First-principles data

CsCu2Br3 [Cmcm] (on the lattice of CsCu2Cl3) was studied in DFT-PBEsol, where its computed lowest direct band-gap energy E_dir equals 1.656 eV. Measurements on unstrained CsCu2Br3 (Cmcm) find an optical gap of 3.89 eV (powder, photoluminescence excitation peak at room temperature). orthorhombic GeS (+1% biaxial strain in the (100) plane) was studied in rev-vdW-DF2, where its harmonic average of the effective mass of holes over crystal directions equals 0.502 m_e, its ΔE vs. the undeformed cell equals 1.104 meV/atom and its average in-plane stress (tensile positive) equals 0.986 GPa. In the lab, unstrained GeS (orthorhombic layered, Pnma) shows a hole mass of 2.44 m_e (along c, 77 K, ARPES). Within DFT-r2SCAN, YAl4BN6 [P3m1] (at 3 GPa) is found to have a computed lowest direct band-gap energy E_dir of 3.126 eV. Within SCAN, WN [P63mc] (-1.2% biaxial strain in the (0001) plane) is found to have a computed E_gap of 0.00 eV. LuGa2AlO6 [R3] was studied in DFT-PBE, where its ΔEf equals -2.51 eV per atom. Within SevenNet-0 (machine-learned potential), Al2O2Se [I4/mmm] is found to have an average volume per atom of 12.4 Å^3/atom. rocksalt PbSe [Fm-3m] (+1% biaxial strain in the (111) plane) was studied in GW (G₀W₀@PBE), where its computed E_gap equals 0.50 eV. Experimentally, unstrained PbSe (Fm-3m) has a band gap of 0.27 eV (approximate). La2TiRuO6 [P4/mmm] (at 6 GPa) was studied in DFT-PBEsol, where its density of electronic states g(E) within roughly 0.2 eV on either side of the Fermi level equals 0.287 states/eV per atom. orthorhombic BaF2 [Pnma] was studied in rev-vdW-DF2, where its average volume per atom equals 18.2 Å^3/atom. Experiment gives BaF2 (Fm-3m) a volume of 19.86 Å³/atom (diffraction). Co3Ni2Si10 [C2/m] (-1.5% uniaxial strain along [010]) was studied in DFT-PBE, where its unit-cell parameter a equals 12.64 angstrom, its cell length b equals 3.743 angstrom, its c lattice constant equals 9.332 angstrom, its volumetric mass density equals 4.946 g/cm3, its mean nearest-neighbour distance equals 2.308 angstrom and its distance from nickel to the closest atom in its first coordination shell equals 2.321 angstrom. ordered Mg0.5Zn0.5 [Fd-3m] was studied in LDA (VWN), where its density of electronic states g(E) within roughly 0.2 eV on either side of the Fermi level equals 0.338 states/eV per atom and its Fermi-surface average of vF equals 11.87 10⁵ m/s. Within RPBE, Ba2YNbO6 [Fm-3m] (remark: without LO-TO splitting) is found to have a maximum zone-center phonon frequency (no LO-TO splitting) of 753 cm⁻¹. As measured, it has a highest zone-centre phonon of 806 cm⁻¹ (powder, Raman).